At the HSE06 hybrid DFT level, HfNiP (P-6m2) (+2.4% biaxial strain in the (0001) plane) (remark: without LO-TO splitting) shows a highest phonon wavenumber at q = 0 (without LO–TO splitting) of 391 cm^-1.
According to DFT-LDA, ScRuGe (P$\bar{6}$2m) has an average DOS within approximately ±0.2 eV of the Fermi level of 0.345 states/eV per atom.
At the LDA (VWN) level, RuRh$_4$Al$_5$ (P4/mmm) shows a computed band gap of 0.00 eV.
At the r2SCAN meta-GGA level, hcp Fe (P63/mmc) (+1.5% biaxial strain in the (11-20) plane) shows an average DOS within approximately ±0.2 eV of the Fermi level of 1.196 states/eV per atom, a Fermi-surface average of v$_F$ of 3.727 10⁵ m/s, an E$_{strained}$ − E$_{unstrained}$ of 9.260 meV atom⁻¹ and an average in-plane stress (tensile positive) of 9.726 GPa.
At the DFT (PBEsol) level, La$_8$AgAuAl$_2$ (I4/mmm) (+4.5% shear deformation between [100] and [001]) shows an average DOS within approximately ±0.4 eV of the Fermi level of 1.014 states/eV per atom, an E$_{strained}$ − E$_{unstrained}$ of 4.708 meV atom⁻¹ and a stress in shear of 1.171 GPa.
According to MACE-MPA-0 (machine-learned potential), La2GdAl3Te6 (P1) has a polycrystalline transverse sound velocity of 2.133 km s⁻¹ and a Debye temperature (elastic) of 229.4 K.
At the r2SCAN meta-GGA level, Y6Zn3AlGa2 (Immm) (+3.6% uniaxial strain along [001], other dimensions held) shows an average nearest-neighbor distance of 3.087 angstrom, a shortest Zn–neighbor distance in the first coordination shell of 3.076 angstrom and a distance from zinc to the furthest atom in its first coordination sphere of 3.705 angstrom.
At the HSE06 hybrid DFT level, Sr$_2$HfZrP$_4$ (P2/m) shows a lowest optical phonon frequency at Γ (imaginary shown as negative) of 70.81 cm^-1.
According to QSGW, Ruddlesden-Popper Ba2SnO4 (I4/mmm) has a computed band gap of 5.66 eV.
At the HSE06 hybrid DFT level, Cu$_2$ZnSiS$_2$Se$_2$ (Fmm2) (pressurized to 2 GPa) shows a length of lattice vector a of 7.497 angstrom, a lattice parameter b of 7.637 angstrom, a unit-cell edge length c of 10.80 angstrom, a crystal density of 4.753 g/cm3, an average nearest-neighbor distance of 2.241 angstrom and a shortest Si–neighbor distance in the first coordination shell of 2.150 angstrom.
At the HISS level, c-Zr$_3$N$_4$ (I$\bar{4}$3d) shows a volume per atom of 10.9 Å³ per atom. When Zr3N4 (I-43d) is measured, the volume is 10.94 Å³/atom (diffraction).
According to r2SCAN+D3(BJ), SiS$_2$ (Pna2$_1$) has a relative energy vs. the I$\bar{4}$2d polymorph of 25.97 meV atom⁻¹.